thallium cerium manganese selenide Tl$_3$Ce$_2$MnSe$_6$ [C2/m]
functional: r2SCAN+rVV10
total magnetic moment per atom: 0.0 Bohr magnetons per atom

CaVP$_2$O$_7$ [P2$_1$/c]
functional: r2SCAN+U
total magnetic moment per atom: 0.0 Bohr magnetons per atom

intermetallic Co$_2$MnGa [P4/mmm]
functional: r2SCAN
total magnetic moment per atom: 1.1 Bohr magnetons per atom
expt.: Co2MnGa (L21 full Heusler (Cu2MnAl type), Fm-3m): saturation moment per atom 1.012 μB (magnetometry)

intermetallic Y$_4$RhBi [P2$_1$/m]
functional: r2SCAN
total magnetic moment per atom: 0.1 Bohr magnetons per atom

rubidium strontium neptunium oxide Rb$_2$SrNpO$_4$ [P2/m]
functional: r2SCAN+U
total magnetic moment per atom: 0.4 Bohr magnetons per atom

intermetallic Y$_6$ScMg$_5$ [Immm]
functional: r2SCAN
total magnetic moment per atom: 0.0 Bohr magnetons per atom

intermetallic ScFeGa [Imma]
functional: r2SCAN
total magnetic moment per atom: 0.5 Bohr magnetons per atom

Ba4Ga3Si [Pmm2]
functional: r2SCAN
total magnetic moment per atom: 0.0 Bohr magnetons per atom

MnGe(SO4)3 [R3c]
functional: r2SCAN+U
total magnetic moment per atom: 0.0 Bohr magnetons per atom

sodium magnesium plutonium chloride NaMgPuCl$_6$ [P$\bar{3}$1c]
functional: r2SCAN+rVV10
total magnetic moment per atom: 0.6 Bohr magnetons per atom

titanium iron cobalt antimonide Ti$_2$FeCoSb$_2$ [P$\bar{4}$m2]
functional: r2SCAN
total magnetic moment per atom: 0.0 Bohr magnetons per atom

intermetallic HfTiAu [P4/nmm]
functional: r2SCAN
total magnetic moment per atom: 0.0 Bohr magnetons per atom

intermetallic Zr$_2$TiSn [P4/mmm]
functional: r2SCAN
total magnetic moment per atom: 0.0 Bohr magnetons per atom

intermetallic Sc$_5$Hf$_5$Sn$_6$ [Amm2]
functional: r2SCAN
total magnetic moment per atom: 0.0 Bohr magnetons per atom

C$_{28}$H$_{46}$Mn [P$\bar{1}$]
functional: r2SCAN+rVV10
total magnetic moment per atom: 0.0 Bohr magnetons per atom

Sc2Fe3Si5 [P4/mnc]
functional: r2SCAN
total magnetic moment per atom: 0.0 Bohr magnetons per atom

europium palladium germanide EuPd$_2$Ge [Pnma]
functional: r2SCAN
total magnetic moment per atom: 0.0 Bohr magnetons per atom

ilmenite-type CoMnO$_3$
functional: r2SCAN+U
total magnetic moment per atom: 0.0 Bohr magnetons per atom
expt.: saturation moment per atom 0.144 μB (ilmenite, extrapolated to 0 K and infinite field)

sodium scandium plutonium chloride NaScPuCl$_6$ [P$\bar{3}$1c]
functional: r2SCAN+rVV10
total magnetic moment per atom: 0.7 Bohr magnetons per atom

Li3La2CeS6 [C2/m]
functional: r2SCAN
total magnetic moment per atom: 0.1 Bohr magnetons per atom

strontium cobalt nitride SrCo$_2$N$_2$ [Ibam]
functional: r2SCAN
total magnetic moment per atom: 0.0 Bohr magnetons per atom

intermetallic Co$_2$NiPd$_8$ [C2/m]
functional: r2SCAN
total magnetic moment per atom: 0.7 Bohr magnetons per atom

francium americium chloride Fr$_2$AmCl$_8$ [C2/m]
functional: r2SCAN+rVV10
total magnetic moment per atom: 0.0 Bohr magnetons per atom

nickel aluminum americium sulfide NiAlAm$_3$S$_7$ [P6$_3$]
functional: r2SCAN
total magnetic moment per atom: 1.5 Bohr magnetons per atom